Computed values

PBE run on CoAgAl in I4mm finished: ⟨v_F⟩ = 4.371 10⁵ m/s
PET-MAD-S 1.6 (machine-learned potential) run on Al3P2Sb in P3m1 finished: Voigt–Reuss–Hill shear modulus = 36.55 GPa, Hill-averaged Young's modulus = 92.88 GPa, elastic modulus C11 = 118.1 GPa, elastic modulus C12 = 42.12 GPa, elastic modulus C13 = 36.64 GPa, elastic modulus C33 = 141.8 GPa
PBE+U run on Mn2TiV2O8 in P21/c finished: formation energy per atom = -2.49 eV per atom
HSEsol run on SnPbGe2Si16 in Pm (remark: doubtful: the step to a band edge, which was taken from another method's bands, may not hold here) finished: theoretical band-gap energy = 0.00 eV
PBEsol run on Li2BiSbO6 in R3, +1.6% biaxial strain in the (0001) plane finished: energy relative to the unstrained structure = 4.675 meV atom⁻¹, ⟨σ_∥⟩ (tension positive) = 4.218 GPa
PBEsol run on FeCo3 in Pmmm, +2% [010] uniaxial strain finished: average volume per atom = 10.6 Å3/atom
SevenNet-0+D3(BJ) (machine-learned potential) run on Cu2Cd3Sn3O8 in C2 (remark: doubtful: it relaxed to a cell whose proportions differ from the given one's by over 8%) finished: formation energy per atom = -1.01 eV per atom
PET-OMat-S (machine-learned potential) run on MnFeNi6 in P4/mmm finished: softest optical mode frequency at q = 0 (negative if unstable) = 148.2 cm^-1
PBE run on RbMg4ScAs4 in P2/m, (001) in-plane biaxial strain of +3%, no out-of-plane cell relaxation (remark: doubtful) finished: effective mass of electrons = 0.44 m0
RPBE run on Ruddlesden-Popper distrontium titanate, under 4 GPa finished: theoretical E_g (direct) = 2.265 eV
PBE+D3 run on CaZn2P2 in P-3m1, (11-20) in-plane biaxial strain of +1.5%, no out-of-plane cell relaxation finished: harmonic mean of the directional hole effective masses = 0.226 m0, energy relative to the unstrained structure = 4.647 meV atom⁻¹, ⟨σ_∥⟩ (tension positive) = 2.561 GPa
PBE run on t-elemental selenium, (11-20) in-plane biaxial strain of +2%, no out-of-plane cell relaxation finished: theoretical band-gap energy = 0.34 eV [measured: unstrained Se (P3121): band gap = 1.85 eV]